Calculated properties

1. Ca2Hg3Sn (R-3m): DFT (PBE) density 8.174 g/cm³, mean distance to the nearest neighbour 3.182 Å, lattice constant a 5.939 Å, lattice constant c 15.97 Å, mean distance from the Sn site to its 6 nearest neighbours 3.166 Å
2. MoSi (P213), +2.4% biaxial strain in the (110) plane: DFT (PBE) density 6.876 g/cm³, mean distance to the nearest neighbour 2.465 Å, shortest distance from Si to its first shell of neighbours 2.443 Å, longest distance from Si to its first shell of neighbours 3.091 Å, strain normal to the (110) plane -1.577 %
3. Ni2AuSn (F-43m): DFT (PBE) density 11.76 g/cm³, mean distance to the nearest neighbour 2.708 Å, lattice constant a 6.253 Å, mean distance from the Au site to its 8 nearest neighbours 2.708 Å
4. Sn2CGe (P3m1): DFT (PBEsol) density 6.150 g/cm³, mean distance to the nearest neighbour 2.319 Å, lattice constant a 3.890 Å, lattice constant c 6.634 Å, mean distance from the Sn site to its first shell of neighbours 2.295 Å
5. RuPdNi2Si4 (Pm): DFT (PBEsol) density 7.087 g/cm³, mean distance to the nearest neighbour 2.319 Å, lattice constant a 5.517 Å, lattice constant b 3.063 Å, lattice constant c 6.062 Å, β of the conventional cell 90.12 °
6. epsilon-TiH2 (I4/mmm): DFT (PBEsol) density 3.968 g/cm³, mean distance to the nearest neighbour 1.895 Å, lattice constant a 3.177 Å, lattice constant c 4.135 Å, shortest distance from Ti to another atom 1.895 Å [observed: density 3.9 g/cm³ (tetragonal), a = 3.193, c = 4.267 Å (diffraction)]
7. Sr7CaZr8O24 (Pm-3m): DFT (PBE) density 5.058 g/cm³, mean distance to the nearest neighbour 2.256 Å, lattice constant a 8.341 Å, mean distance from the Zr site to its 6 nearest neighbours 2.085 Å
8. IrCoNiSi6 (I4mm): DFT (PBE) density 6.345 g/cm³, mean distance to the nearest neighbour 2.353 Å, lattice constant a 3.864 Å, lattice constant c 16.77 Å, mean distance from the Ir site to its 8 nearest neighbours 2.465 Å
9. Ir5Co3Al8 (Pmmm): DFT (PBEsol) density 11.13 g/cm³, mean distance to the nearest neighbour 2.510 Å, lattice constant a 2.939 Å, lattice constant b 5.876 Å, lattice constant c 11.70 Å, mean distance from the Ir site to its first shell of neighbours 2.659 Å
10. ZrMoO4F2 (Pmmm): DFT (PBE) density 3.724 g/cm³, mean distance to the nearest neighbour 1.932 Å, lattice constant a 3.908 Å, lattice constant b 4.153 Å, lattice constant c 7.943 Å, mean distance from the Mo site to its 6 nearest neighbours 1.948 Å
11. nickel monosilicide (P4/mmm): DFT (PBEsol) density 6.554 g/cm³, mean distance to the nearest neighbour 2.452 Å, lattice constant a 2.608 Å, lattice constant c 3.233 Å, mean distance from the Ni site to its 12 nearest neighbours 2.504 Å [observed: NiSi (Pnma): density 5.93 g/cm³]
12. Sn2C3Si3 (P3m1): r2SCAN meta-GGA density 4.278 g/cm³, mean distance to the nearest neighbour 2.039 Å, lattice constant a 3.657 Å, lattice constant c 11.99 Å, mean distance from the C site to its 4 nearest neighbours 2.067 Å
13. half-Heusler titanium cobalt antimonide (F-43m): DFT (PBEsol) density 7.714 g/cm³, mean distance to the nearest neighbour 2.519 Å, lattice constant a 5.817 Å, mean distance from the Co site to its 8 nearest neighbours 2.519 Å [observed: a = 5.883 Å (C1b half-Heusler, X-ray powder diffraction)]
14. ordered Hg0.5Mg0.5Te (R3m): r2SCAN meta-GGA density 5.757 g/cm³, mean distance to the nearest neighbour 2.813 Å, lattice constant a 4.624 Å, lattice constant c 22.44 Å, mean distance from the Mg site to its 4 nearest neighbours 2.803 Å
15. CuCd (Fd-3m): DFT (PBEsol) density 9.340 g/cm³, mean distance to the nearest neighbour 2.729 Å, lattice constant a 6.302 Å, mean distance from the Cu site to its 8 nearest neighbours 2.729 Å
16. HfTaO4 (P21/c): DFT (PBE) density 9.459 g/cm³, mean distance to the nearest neighbour 2.052 Å, lattice constant a 5.783 Å, lattice constant b 4.850 Å, lattice constant c 5.834 Å, β of the conventional cell 114.7 °
17. BaInAlO4 (R3m): DFT (PBEsol) density 5.761 g/cm³, mean distance to the nearest neighbour 2.048 Å, lattice constant a 3.461 Å, lattice constant c 28.60 Å, mean distance from the Ba site to its 4 nearest neighbours 2.427 Å
18. AuScSe2 (P3m1): DFT (PBEsol) density 6.747 g/cm³, mean distance to the nearest neighbour 2.589 Å, lattice constant a 4.273 Å, lattice constant c 6.225 Å, mean distance from the Sc site to its 4 nearest neighbours 2.624 Å
19. cesium hexaiodostannate (Fm-3m), -1% uniaxial strain along [001]: DFT (PBEsol) density 4.952 g/cm³, mean distance to the nearest neighbour 3.137 Å, shortest distance from Sn to its first shell of neighbours 2.868 Å, longest distance from Sn to its first shell of neighbours 2.873 Å, mean transverse strain 0.398 %
20. LiGePO5 (Pnma): DFT-LDA density 4.123 g/cm³, mean distance to the nearest neighbour 1.657 Å, lattice constant a 6.791 Å, lattice constant b 6.187 Å, lattice constant c 7.307 Å, mean distance from the Ge site to its 6 nearest neighbours 1.880 Å
21. BaBiO3 (Pm-3m): r2SCAN meta-GGA density 7.821 g/cm³, mean distance to the nearest neighbour 2.368 Å, lattice constant a 4.375 Å, shortest distance from Bi to another atom 2.187 Å [observed: BaBiO3 (orthorhombic): density 7.88 g/cm³]
22. In3B3P4As2 (Cm): DFT (PBE) density 4.625 g/cm³, mean distance to the nearest neighbour 2.144 Å, lattice constant a 12.91 Å, lattice constant b 3.759 Å, lattice constant c 10.76 Å, β of the conventional cell 116.5 °
23. Al3SbAs2 (P3m1): DFT (PBEsol) density 3.906 g/cm³, mean distance to the nearest neighbour 2.493 Å, lattice constant a 4.131 Å, lattice constant c 10.14 Å, mean distance from the Sb site to its 4 nearest neighbours 2.612 Å
24. Fe7Pt8Pd (Cmmm): DFT (PBEsol) density 15.71 g/cm³, mean distance to the nearest neighbour 2.637 Å, lattice constant a 10.78 Å, lattice constant b 14.98 Å, lattice constant c 2.694 Å, mean distance from the Pd site to its 12 nearest neighbours 2.726 Å